First-principles data

stannite-type CuMn₂InSe₄ (I4̄2m), under uniaxial strain of +0.5% in the [110] direction by HSE06 => computed minimum direct energy gap 1.886 eV, m_h* (harmonic average over directions) 0.545 m_0, max. atomic spin moment m_s 4.513 μB, E(ε) − E(0) 0.110 meV/atom, uniaxial stress σ (positive in tension) 0.263 GPa
TaIr (Pm3̄m) by r²SCAN => cell volume per atom 16.3 A^3/atom; vs experiment: TaIr (Pmma): volume 15.47 Å³/atom (diffraction)
C₂₀H₁₀Br₈O₄ (P1̄) by rVV10 => heat of formation -0.22 eV/atom
GaSF (Amm2) by r2SCAN+D3(BJ) (remark: doubtful: two programs disagree under rev-vdW-DF2) => cell volume per atom 18.5 A^3/atom
HfV₅ (Cmmm) by r²SCAN => lowest optical-branch frequency at the BZ center (negative for an imaginary mode) 38.58 1/cm
In₄Ga₂Te₃Se₃ (P3m1), (0001)-plane biaxial strain: -1.2% by mBEEF => computed VBM–CBM gap 1.03 eV
NaMnPO₅ (P1̄) by GGA-PBEsol (remark: doubtful) => CBM effective mass 2.21 m_0
InHF₂ (P6₃/mmc) by GGA-PBEsol (remark: doubtful: two programs disagree under PBEsol) => VRH Poisson's ratio 0.450, shear sound speed (polycrystalline) 0.863 km/s, Debye temperature from elastic constants 110.5 K